Computed values

Within PBEsol, tetragonal MgKAs (P4/nmm, tetragonal) is found to have an enthalpy of formation of -0.7 eV/atom.
tetragonal Ge₂TiZrO₆ (P4/mmm, tetragonal) was studied in PBEsol, where its volume equals 12 Å³/atom.
Within PBEsol+D3, orthorhombic tridymite (SiO₂) (C222₁, orthorhombic) (+1.5% uniaxial strain along [100]) is found to have a strain energy per atom of 0.533 meV/atom and a uniaxial stress (+ tensile, − compressive) of 0.856 GPa.
Experiment gives ZrGeO4 (I41/a) a volume of 10.41 Å³/atom (diffraction). Within r2SCAN+D3(BJ)-ATM, monoclinic ZrGeO₄ (P2/c, monoclinic) is found to have a volume of 12 Å³/atom.
A two-dimensional structure of MoW₂Se₆ (on the lattice of W2MoS6) was studied in SCAN, where its CBM depth below vacuum equals 3.6 eV.
WNbSe2Te2 (P3m1) (+0.8% biaxial strain in the (0001) plane) was studied in rev-vdW-DF2, where its lattice strain Δd/d0 of the (0001) planes equals -0.405 %.
Within MACE-MPA-0 (machine-learned potential), monoclinic PtCoSi₂ (P2₁, monoclinic) (remark: without LO-TO splitting) is found to have a highest optical phonon frequency at Γ of 341 cm-1.
rhombohedral CdBeSSe (R3m, rhombohedral) was studied in PET-MAD-S 1.6+D3(BJ) (machine-learned potential), where its K0 equals 66 GPa.
Within PBEsol, rhombohedral In₃AgO₂ (R3̄m, rhombohedral) (remark: without LO-TO splitting) is found to have a highest optical phonon frequency at Γ of 478 cm-1.
tetragonal V₄BaCs₂O₁₂ (P4/mmm, tetragonal) was studied in PBE+U, where its a-axis lattice constant equals 8.233 Å and its c-axis length equals 5.791 Å.
Within PET-OMat-S (machine-learned potential), cubic Zn₃Cu₃P₄ (P4̄3m, cubic) is found to have a volume of 17 Å³/atom.
Within PBEsol, VRuSi (P31m) (on the lattice of WRuSi) is found to have a theoretical Eg of 0.0 eV.
Within PBEsol, NiAs-type TiSe is found to have a density of states N(E) averaged over approximately EF ± 0.2 eV of 0.622 states/eV per atom and a mean Fermi speed of 2.404 10⁵ m/s.
Within LDA, tetragonal TiZr₂Hf₂N₅ (I4mm, tetragonal) is found to have an enthalpy of formation of -2.2 eV/atom.
trigonal HgPbS₂ (P3m1, trigonal) was studied in rVV10, where its theoretical Eg equals 0.5 eV.
tetragonal CeO₂ (P4₂/mnm, tetragonal) was studied in r2SCAN, where its energy relative to the fluorite phase equals 167.4 meV/atom.